First-principles data

Q: What does DFT (r2SCAN) give for SrLaAuIn (space group #216)?
A: The lightness (L*) is 84, the a* coordinate in CIELAB color space is -8, the CIELAB b* (+ yellow, − blue) is 11 and the chroma in the CIE L*a*b* colour space is 14.

Task: estimate the hybrid DFT (HSE06) result for K2Ge(IO3)6 (space group #148).
Answer: computed direct band gap 4.70 eV, computed energy gap including spin-orbit interaction 4.48 eV and computed direct band gap with SOC 4.64 eV

Task: estimate the DFT (r2SCAN) result for MnNi14Cu (space group #123).
Answer: main component V_zz of the EFG tensor at Mn -0.29 ×10²¹ V/m², quadrupole asymmetry parameter for manganese 0.00, magnitude of e²qQ/h at the Mn site 2.30 MHz, highest Mn NQR frequency 0.689 MHz, main component V_zz of the EFG tensor at Cu 0.52 ×10²¹ V/m² and quadrupole asymmetry parameter for copper 0.00

Task: estimate the r2SCAN+rVV10 result for K4PaNp3S8 (space group #166).
Answer: absolute local spin moment on Pa including SOC 1.04 Bohr magnetons, absolute local spin moment on Np including SOC 3.54 Bohr magnetons and total spin moment M_spin with spin–orbit coupling (SOC) 13.53 μB per formula unit

Q: What does r2SCAN+rVV10 give for C10H10N2O8 (space group #2)?
A: The H–O nearest-neighbor distance is 0.97 angstrom, the H–N nearest-neighbor distance is 1.05 angstrom, the C–H nearest-neighbor distance is 1.08 angstrom, the C–O nearest-neighbor distance is 1.22 angstrom, the C–N nearest-neighbor distance is 1.30 angstrom and the nearest-neighbour spacing d(C–C) is 1.38 angstrom.

Task: estimate the hybrid DFT (HSE06) result for double perovskite Ba2CoWO6.
Answer: maximum absolute local magnetic moment on Co (atomic-sphere integration) 2.66 Bohr magnetons
Measurements on it find an ordered moment of 2 μB (for Co, at 2 K, by neutron diffraction, on a powder).

Task: estimate the r2SCAN+U+rVV10 result for NiSb2F12 (space group #2).
Answer: hole effective mass m_h* at 2° from [100] 30 mₑ

Q: What does r2SCAN+U give for CoCrO3 (space group #148)?
A: The ΔE to next VB (same spin) is 0.27 eV.

Q: What does DFT (r2SCAN) give for LuYN2 (space group #166)?
A: The formation energy from the elements is -2.00 eV/atom.

Task: estimate the DFT (r2SCAN) result for SmRuSi (space group #129).
Answer: 400–700 nm absorption cross section per volume of a sphere in water in the small-particle limit 17 μm²/μm³ and 700–1350 nm absorption cross section per volume of a sphere in water in the small-particle limit 7.1 μm²/μm³

Q: What does r2SCAN+rVV10 give for C12H20N2O (space group #4)?
A: The energy above the ground-state hull is 117 meV per atom, the E_coh is 4.50 eV/atom and the mass per unit volume is 1.24 g/cm³.

Q: What does r2SCAN+U give for Cs4Pu3Si4O17 (space group #1)?
A: The formation energy from the elements is -2.98 eV/atom.